carbon (space group Fd-3m), -1.5% biaxial strain in the (001) plane
functional: DFT-LDA
remark: without LO-TO splitting
maximum zone-center phonon frequency (no LO-TO splitting): 1370 cm⁻¹
experimental value: unstrained C (diamond, Fd-3m): highest zone-centre phonon 1332 cm⁻¹ (single crystal, Raman)

NbPtSe4 (space group P2/m)
functional: PBE+D3(BJ)
min. optical phonon freq. at Γ (imag. as negative): -127.1 cm⁻¹

thallium hexafluoroarsenate (space group R-3)
functional: DFT (PBE)
remark: doubtful
a-axis length: 5.809 Å
unit-cell edge length c: 15.90 Å

ReSSe (space group P-1), +2% biaxial strain in the (001) plane
functional: HSE06@PBE
calculated electronic band gap: 1.50 eV
experimental value: unstrained ReSSe (alloy, P-1): optical gap 1.39 eV (exciton peak in optical absorption)

MnTe (space group P63/mmc)
functional: DFT (PBEsol)
a-axis length: 3.988 Å
unit-cell edge length c: 6.240 Å
density: 7.053 g/cc
average nearest-neighbour interatomic distance: 2.781 Å
minimum distance from Mn to its nearest neighbors: 2.781 Å
maximum first-shell bond length around manganese: 3.120 Å
experimental value: a = 4.12, c = 6.7 Å (NiAs type, composition may deviate from nominal), density 6 g/cm³ (hexagonal, 298 K)

PZT 50/50 (space group Pmm2)
functional: SevenNet-0 (machine-learned potential)
remark: without LO-TO splitting
maximum zone-center phonon frequency (no LO-TO splitting): 714 cm⁻¹

molybdenum(VI) oxide (space group Cmcm)
functional: rev-vdW-DF2
a-axis length: 3.768 Å
unit-cell edge length c: 3.748 Å
density: 4.697 g/cc
average nearest-neighbour interatomic distance: 1.802 Å
minimum distance from O to its nearest neighbors: 1.679 Å
maximum first-shell bond length around oxygen: 1.943 Å
experimental value: MoO3 (Pnma): density 4.696 g/cm³ (299 K)

Li2NaGa2 (space group I4/mmm)
functional: DFT (PBE)
formation energy: -0.06 eV atom⁻¹

tetragonal BaTiO3 (space group P4mm), -1.2% biaxial strain in the (110) plane
functional: PET-OMAD-S (machine-learned potential)
E(ε) − E(0): 3.197 meV/atom
mean in-plane stress (negative in compression): -3.391 GPa

In5AlAs2Sb4 (space group P3m1)
functional: DFT (PBE)
cell volume per atom: 33.0 A^3/atom

Ta3NbO10 (space group Pmm2), +1.5% biaxial strain in the (001) plane
functional: DFT (PBE)
a-axis length: 3.915 Å
unit-cell parameter b: 7.532 Å
unit-cell edge length c: 6.181 Å
density: 7.250 g/cc
average nearest-neighbour interatomic distance: 1.954 Å
minimum distance from Ta to its nearest neighbors: 1.942 Å

TiMn2 (space group P63/mmc), -2.25% biaxial strain in the (0001) plane
functional: DFT-LDA
cell volume per atom: 11.6 A^3/atom
experimental value: unstrained TiMn2 (P63/mmc): volume 13.27 Å³/atom (diffraction)